DFT results

hexagonal zirconium(II) oxide, +1.5% equibiaxial strain in (0001), other strain components zero; DFT (LDA); computed band gap 0.00 eV
WRu in Imma; BEEF-vdW; computed band gap 0.00 eV; vs observed: WRu (phase not stated): band gap = 0 eV (a metal, no gap)
KLaRu2O6 in P4/mmm; DFT (r2SCAN); computed band gap 0.00 eV
Zr3S3Se2Te in Cm, -1.5% biaxial strain in the (001) plane; r2SCAN+D3(BJ); computed band gap 0.00 eV
La2Si2O7 in C2/m, on the lattice of Gd2Si2O7; DFT-PBEsol; computed band gap 4.76 eV
Ru2NiAl3 in P4/mmm; rev-vdW-DF2+SOC; computed band gap 0.00 eV
TiSe2 in P42/mnm; hybrid DFT (HSE06); computed band gap 0.00 eV; vs observed: TiSe2 (1T, normal state (1x1x1), P-3m1): band gap = 0.07 eV (300 K, earlier equilibrium experiments)
PtCo3Ni in R3m, uniaxially strained by -0.75% along [010]; HSEsol; computed band gap 0.00 eV
TiAlO3 in Pnma, -3% uniaxial strain along [010]; DFT (r2SCAN); computed band gap 0.18 eV
Cd2FeHgTe4 in Pmm2, uniaxially strained by +2.25% along [010], zero transverse strain; hybrid DFT (HSE06); computed band gap 1.37 eV
Sr3Ni in P6322, keeping the Sr3Pt lattice; r2SCAN+rVV10; computed band gap 0.00 eV
dimanganese nitride in Pnnm; DFT-PBEsol; computed band gap 0.00 eV
NaAlSiO4 in I-4, keeping the AgAlSiO4 lattice; HSEsol; computed band gap 6.67 eV
La2NiCu in P4/mmm; hybrid DFT (HSE06); computed band gap 0.00 eV
Sc3Pd2Al4 in P-6; AM05; computed band gap 0.00 eV
hexagonal lanthanum oxysulphide in P-3m1, uniaxially strained by -3% along [1-100]; hybrid DFT (HSE06); computed band gap 3.97 eV
C28H24N2O4S4 in P-1, external pressure of 1 GPa; revPBE0; computed band gap 2.30 eV
cinnabar (mercuric sulfide), external pressure of 0.5 GPa; DD-r2SCANH; computed band gap 2.54 eV; vs observed: HgS (P3221) at ambient pressure: band gap = 2.0 eV
GaBN2 in P-6m2; GW (G0W0 from r2SCAN); computed band gap 3.05 eV
Cd2Hg4S3Se3 in P3m1, +1.2% biaxial strain in the (0001) plane; DFT-PBEsol; computed band gap 0.00 eV
wurtzite-stannite copper cadmium germanium sulfide, -0.5% biaxial strain parallel to (010); hybrid DFT (HSE06); computed band gap 1.81 eV; vs observed: unstrained Cu2CdGeS4 (Pmn21): band gap = 2.04 eV (powder, external quantum efficiency edge)
Ag2ZnSiSe2Te2 in C2; HSEsol; computed band gap 1.13 eV
TiMnIrSn in F-43m; DFT (LDA) (remark: doubtful: the gap is so narrow that the bands may be crossed or inverted); computed band gap 0.06 eV
LaAlF6 in Fm-3m, +2% uniaxial strain along [110], other dimensions held; rSCAN; computed band gap 7.11 eV